Calculated properties

- TiGaSb (Fdd2): MACE-MPA-0 (machine-learned potential) mean atomic volume 18.1 Å³/atom
- ordered W0.25Mo0.75S0.75Te1.25 (P1), substitutional Cl impurity at the S site (site 3 of 3), 1 out of 6: TPSS (remark: doubtful: it includes the strain energy of another functional's geometry) energy of substitution 1.06 eV
- HfNbC2 (R-3m): DFT-PBE near-Fermi-level density of states (DOS, window half-width ≈ 0.2 eV) 0.327 states/eV per atom, average Fermi velocity 6.261 10⁵ m/s
- HfPtGe2 (Pmn2_1): DFT (LDA) (remark: doubtful: it includes the strain energy of another functional's geometry) E_f -0.53 eV/atom
- ordered Ga0.25Al0.75P0.25As0.75 (R3m): DFT-HSE06 calculated bandgap 2.00 eV
- ordered Sn0.1Ge0.9 (Cm), substitutional P impurity at the Ge site (site 8 of 9), 1 out of 27: DFT-PBEsol near-Fermi-level density of states (DOS, window half-width ≈ 0.4 eV) 0.152 states/eV per atom
- CuSnO2(100) (P4/nmm), 3.8 Å thick: DFT-PBEsol mean NN distance 2.003 Å, film thickness t from the outermost nuclear positions 1.933 Å, shortest interatomic distance d_min 1.905 Å
- Te5Se (C2), substitutional Cl impurity at the Se site, 1 out of 6: rev-vdW-DF2 (remark: doubtful: it includes the strain energy of another functional's geometry) energy of substitution -0.43 eV
- NaCl-type lithium iodide(110), 10.6 Å thick: HSE06@PBE calculated smallest valence-to-conduction band gap at the same k-point 4.473 eV [lab value: bulk LiI (Fm-3m): band gap 5.9 eV]
- Nb2CN (Pmmn), neutral C-on-N antisite, 32-atom cell: DFT-PBE near-Fermi-level density of states (DOS, window half-width ≈ 0.4 eV) 0.391 states/eV per atom
- Ce2BiO2(101) (I4/mmm), 7.6 Å thick: DFT-PBEsol magnetic moment per atom 0.24 μB per atom
- Ti4Ni4SiGe3 (Pm): SevenNet-l3i5 (machine-learned potential) mean atomic volume 13.8 Å³/atom
- AgP2BiSe6 (R-3), atomically thin sheet, 1-layer slab: r2SCAN+rVV10 cleavage energy 0.27 J/m^2
- ZnO (zinc(II) oxide) (P4_2/mnm): HSE06@PBE calculated smallest valence-to-conduction band gap at the same k-point 2.600 eV [lab value: ZnO (P63mc): band gap 3.2 eV (300 K)]
- rutile germania, neutral vacant O site, Ge-rich limit, 48-atom supercell: DFT-PBE (remark: doubtful: it includes the strain energy of another functional's geometry) energy of formation 1.94 eV
- Ti3CN2(001) (Immm), 13.5 Å thick: DFT-PBEsol surface energy γ 2.93 J/m^2
- Al5N2P2As(11-20) (R3m), 5.4 Å thick: DFT-r2SCAN calculated bandgap 0.85 eV
- Sc2CN (P4/mmm): DFT-PBEsol density ρ 4.076 g/cm^3, mean NN distance 2.275 Å, avg. distance from N to its 6 NNs 2.277 Å, avg. distance from C to its 6 NNs 2.277 Å
- BiSbSe2Te (R3m): r2SCAN+D4 harmonic mean of the directional hole effective masses 0.128 m_0
- Hf2Ag (I4/mmm), substitutional Sc impurity at the Hf site, dopant: Sc, 10%: DFT-r2SCAN lattice parameter a 3.189 Å, c-axis length 12.02 Å, average distance from the impurity site to the 12 nearest atoms 3.087 Å, relative change in volume per atom 0.207 %
- alpha-stannous oxide, atomically thin sheet, 1-layer slab: DFT (LDA) calculated bandgap 2.99 eV [lab value: SnO (P4/nmm): optical gap 4.2 eV (nanostructure, 1 layer, electron energy-loss onset)]
- Al3Ga3As4Sb2(010) (Cm), 18.8 Å thick: HSE06@PBE calculated bandgap 1.17 eV
- rock-salt SnSe (Fm-3m), (001) surface, 15.0 Å film: DFT-r2SCAN surface energy γ 0.20 J/m^2
- In2Ga5P7 (R3m), substitutional Zn impurity at the Ga site (site 4 of 5), dopant: Zn, 6.67%: DFT-PBE lattice parameter a 3.968 Å, c-axis length 68.73 Å, average distance from the impurity site to the 4 nearest atoms 2.397 Å, relative change in volume per atom -0.435 %